{"compound": "Ho2O2S", "space_group": "P-3m1", "method": "PBEsol", "cell length a [angstrom]": 3.745, "unit-cell parameter c [angstrom]": 6.523, "density ρ [g/cc]": 8.254, "mean NN distance [angstrom]": 2.358, "expt.": "a = 3.781 Å (powder XRD), density = 8.02 g/cm³ (X-ray)"}
{"compound": "β-Ga2O3", "space_group": "C2/m", "system": "+3% uniaxial strain along [010]", "method": "PBEsol", "cell length a [angstrom]": 12.09, "b [angstrom]": 3.142, "unit-cell parameter c [angstrom]": 5.818, "density ρ [g/cc]": 5.809, "mean NN distance [angstrom]": 1.868, "minimum first-shell distance around O [angstrom]": 1.840, "expt.": "Ga2O3 (monoclinic beta, C2/m): a = 12.219, b = 3.04, c = 5.805 Å (ceramic, powder XRD, on the paper's own axes); unstrained Ga2O3 (beta, C2/m): density = 5.88 g/cm³"}
{"compound": "HfMn6Sn6 intermetallic", "space_group": "P6/mmm", "system": "-0.75% uniaxial strain along [0001]", "method": "PBEsol", "cell length a [angstrom]": 5.322, "unit-cell parameter c [angstrom]": 8.747, "density ρ [g/cc]": 9.444, "mean NN distance [angstrom]": 2.692, "minimum first-shell distance around Mn [angstrom]": 2.653, "longest Mn–neighbour distance in the first coordination sphere [angstrom]": 2.755, "expt.": "unstrained HfMn6Sn6 (P6/mmm): a = 5.449, c = 8.977 Å (300 K, neutron powder diffraction)"}
{"compound": "NbNCl", "space_group": "Pmn21", "method": "r2SCAN+D3(BJ)", "cell length a [angstrom]": 3.114, "b [angstrom]": 7.024, "unit-cell parameter c [angstrom]": 5.090, "density ρ [g/cc]": 4.247, "mean NN distance [angstrom]": 2.071}
{"compound": "Fe3Ni2", "space_group": "C2/m", "system": "-1.2% biaxial strain in the (100) plane", "method": "PBEsol", "cell length a [angstrom]": 11.61, "b [angstrom]": 3.925, "unit-cell parameter c [angstrom]": 2.392, "density ρ [g/cc]": 8.754, "mean NN distance [angstrom]": 2.392, "minimum first-shell distance around Ni [angstrom]": 2.392}
{"compound": "lutetium nickel iron oxide (LuNiFeO4)", "space_group": "R3m", "system": "-3% biaxial strain in the (0001) plane", "method": "PBE", "cell length a [angstrom]": 3.316, "unit-cell parameter c [angstrom]": 25.22, "density ρ [g/cc]": 7.332, "mean NN distance [angstrom]": 1.963, "minimum first-shell distance around Fe [angstrom]": 1.894, "longest Fe–neighbour distance in the first coordination sphere [angstrom]": 1.921}
{"compound": "tungsten molybdenum telluride (WMoTe4)", "space_group": "Pmn2_1", "system": "-0.5% biaxial strain in the (001) plane", "method": "PBE+D3(BJ)", "cell length a [angstrom]": 3.467, "b [angstrom]": 6.264, "unit-cell parameter c [angstrom]": 13.48, "density ρ [g/cc]": 8.966, "mean NN distance [angstrom]": 2.737, "minimum first-shell distance around Mo [angstrom]": 2.711}
{"compound": "Pt7CoGeSn3", "space_group": "Pm", "method": "PBE", "cell length a [angstrom]": 5.829, "b [angstrom]": 3.994, "unit-cell parameter c [angstrom]": 8.674, "lattice parameter β (conventional cell) [°]": 92.00}
{"compound": "tungsten ruthenium oxide (WRuO4)", "space_group": "Cmmm", "method": "PBEsol", "cell length a [angstrom]": 6.756, "b [angstrom]": 6.829, "unit-cell parameter c [angstrom]": 2.781, "density ρ [g/cc]": 9.031, "mean NN distance [angstrom]": 1.956, "minimum first-shell distance around O [angstrom]": 1.923}
{"compound": "titanium tin selenide (TiSnSe4)", "space_group": "Imma", "method": "PBEsol", "cell length a [angstrom]": 7.013, "b [angstrom]": 7.681, "unit-cell parameter c [angstrom]": 10.73, "density ρ [g/cc]": 5.544, "mean NN distance [angstrom]": 2.584}
{"compound": "magnesium zinc oxide (MgZn3O4)", "space_group": "Pm", "system": "at 8 GPa", "method": "PBE", "cell length a [angstrom]": 5.160, "b [angstrom]": 3.241, "unit-cell parameter c [angstrom]": 5.581, "density ρ [g/cc]": 5.060, "mean NN distance [angstrom]": 1.957, "minimum first-shell distance around O [angstrom]": 1.942}
{"compound": "lithium barium vanadium germanide (LiBa2V2Ge)", "space_group": "Fddd", "method": "PBE", "cell length a [angstrom]": 7.844, "b [angstrom]": 16.22, "unit-cell parameter c [angstrom]": 21.50}
{"compound": "fct PtCo", "system": "spins alternating (001) planes", "method": "PBEsol", "cell length a [angstrom]": 2.674, "unit-cell parameter c [angstrom]": 3.596, "density ρ [g/cc]": 16.41, "mean NN distance [angstrom]": 2.609, "expt.": "PtCo (P4/mmm): a = 2.691, c = 3.684 Å (diffraction); PtCo (phase not stated): density = 15.7 g/cm³ (X-ray density)"}
{"compound": "Mn2K3SbO6", "space_group": "C2/m", "method": "PBE+U", "cell length a [angstrom]": 5.699, "b [angstrom]": 9.873, "unit-cell parameter c [angstrom]": 6.406, "lattice parameter β (conventional cell) [°]": 107.2}
{"compound": "CuNi2I6", "system": "sheet", "method": "PBE", "cell length a [angstrom]": 3.864, "b [angstrom]": 21.18, "mean NN distance [angstrom]": 2.697, "vertical distance between the top and bottom atoms [angstrom]": 3.429}
{"compound": "HgZnCd2Mg2Te6", "space_group": "P1", "system": "C2 order with 50% unlike pairs", "method": "r²SCAN", "cell length a [angstrom]": 6.459, "b [angstrom]": 6.461, "unit-cell parameter c [angstrom]": 10.18, "density ρ [g/cc]": 5.378, "mean NN distance [angstrom]": 2.750}
{"compound": "Mn2BO3F", "space_group": "Pnma", "method": "PBE+U", "cell length a [angstrom]": 9.832, "b [angstrom]": 3.336, "unit-cell parameter c [angstrom]": 9.773}
{"compound": "SnSi2CGe2", "space_group": "P3m1", "system": "at 8 GPa", "method": "rev-vdW-DF2", "cell length a [angstrom]": 3.079, "unit-cell parameter c [angstrom]": 12.13, "density ρ [g/cc]": 5.535, "mean NN distance [angstrom]": 2.213, "minimum first-shell distance around Si [angstrom]": 1.836, "longest Si–neighbour distance in the first coordination sphere [angstrom]": 2.444}
{"compound": "Cd2STe", "space_group": "P3m1", "method": "PBEsol", "cell length a [angstrom]": 4.338, "unit-cell parameter c [angstrom]": 7.125, "density ρ [g/cc]": 5.499, "mean NN distance [angstrom]": 2.592, "minimum first-shell distance around Cd [angstrom]": 2.513, "longest Cd–neighbour distance in the first coordination sphere [angstrom]": 2.804}
{"compound": "Ni2GeSi", "space_group": "Pmc2_1", "system": "-1.5% biaxial strain in the (001) plane", "method": "PBEsol", "cell length a [angstrom]": 3.372, "b [angstrom]": 5.540, "unit-cell parameter c [angstrom]": 5.271, "density ρ [g/cc]": 7.356, "mean NN distance [angstrom]": 2.288, "minimum first-shell distance around Ni [angstrom]": 2.264}
{"compound": "cesium rubidium chromium fluoride (CsRbCrF6)", "space_group": "Cmcm", "method": "PBE+U", "cell length a [angstrom]": 6.081, "b [angstrom]": 15.02, "unit-cell parameter c [angstrom]": 7.274}
{"compound": "zinc tin oxide (ZnSnO3)", "space_group": "R3c", "method": "PBE", "cell length a [angstrom]": 5.350, "unit-cell parameter c [angstrom]": 14.22, "density ρ [g/cc]": 6.558, "mean NN distance [angstrom]": 2.034, "expt.": "a = 5.262, c = 14.003 Å (powder)"}
{"compound": "NbWSe2Te2", "space_group": "P3m1", "system": "-0.8% biaxial strain in the (0001) plane", "method": "rev-vdW-DF2", "cell length a [angstrom]": 3.467, "unit-cell parameter c [angstrom]": 27.07, "density ρ [g/cc]": 8.131, "mean NN distance [angstrom]": 2.656, "minimum first-shell distance around Se [angstrom]": 2.564, "longest Se–neighbour distance in the first coordination sphere [angstrom]": 2.611}
{"compound": "tantalum niobium boride (TaNbB2)", "space_group": "Amm2", "system": "+1% uniaxial strain along [100]", "method": "PBEsol", "cell length a [angstrom]": 3.180, "b [angstrom]": 3.259, "unit-cell parameter c [angstrom]": 8.653, "density ρ [g/cc]": 10.94, "mean NN distance [angstrom]": 2.146, "minimum first-shell distance around Ta [angstrom]": 2.394}
{"compound": "Y4As2Se3", "space_group": "P-6m2", "method": "PBEsol", "cell length a [angstrom]": 8.463, "unit-cell parameter c [angstrom]": 3.862, "density ρ [g/cc]": 5.147, "mean NN distance [angstrom]": 2.800}
{"compound": "ReTaS2Te2", "space_group": "P3m1", "system": "+0.75% biaxial strain in the (0001) plane", "method": "PBE+D3(BJ)", "cell length a [angstrom]": 3.420, "unit-cell parameter c [angstrom]": 12.46, "density ρ [g/cc]": 9.031, "mean NN distance [angstrom]": 2.536, "minimum first-shell distance around Ta [angstrom]": 2.468, "longest Ta–neighbour distance in the first coordination sphere [angstrom]": 2.773}
{"compound": "cadmium zinc oxide (CdZnO2)", "space_group": "P3m1", "system": "+1% uniaxial strain along [0001]", "method": "PBEsol", "cell length a [angstrom]": 3.359, "unit-cell parameter c [angstrom]": 5.687, "density ρ [g/cc]": 6.269, "mean NN distance [angstrom]": 2.018, "minimum first-shell distance around Zn [angstrom]": 1.940, "longest Zn–neighbour distance in the first coordination sphere [angstrom]": 2.029}
{"compound": "α-quartz SiO2", "system": "-1.5% uniaxial strain along [1-100]", "method": "PBEsol", "cell length a [angstrom]": 4.906, "unit-cell parameter c [angstrom]": 5.458, "density ρ [g/cc]": 2.609, "mean NN distance [angstrom]": 1.620, "minimum first-shell distance around Si [angstrom]": 1.620, "longest Si–neighbour distance in the first coordination sphere [angstrom]": 1.625, "expt.": "unstrained SiO2 (low quartz (α-quartz), P3121): a = 4.913 Å; unstrained SiO2 (β-quartz (low-temperature form, trigonal), P3121): density = 2.65 g/cm³ (293 K)"}
{"compound": "FeB-type YPt", "space_group": "Pnma", "system": "-2.4% uniaxial strain along [001]", "method": "r²SCAN", "cell length a [angstrom]": 7.108, "b [angstrom]": 4.552, "unit-cell parameter c [angstrom]": 5.430, "density ρ [g/cc]": 10.74, "mean NN distance [angstrom]": 2.839, "minimum first-shell distance around Pt [angstrom]": 2.839}
{"compound": "ThSb", "space_group": "Pm-3m", "method": "r²SCAN", "cell length a [angstrom]": 3.864, "density ρ [g/cc]": 10.18, "mean NN distance [angstrom]": 3.347}
{"compound": "calcium magnesium lead germanide (Ca2MgPbGe2)", "space_group": "P-4m2", "system": "+1.2% biaxial strain in the (110) plane", "method": "PBE", "cell length a [angstrom]": 5.062, "unit-cell parameter c [angstrom]": 6.897, "density ρ [g/cc]": 4.294, "mean NN distance [angstrom]": 3.054, "minimum first-shell distance around Ca [angstrom]": 3.090, "longest Ca–neighbour distance in the first coordination sphere [angstrom]": 3.612}
{"compound": "Co8La3B2Si4", "space_group": "Fmmm", "method": "PBE", "cell length a [angstrom]": 5.280, "b [angstrom]": 9.358, "unit-cell parameter c [angstrom]": 19.43}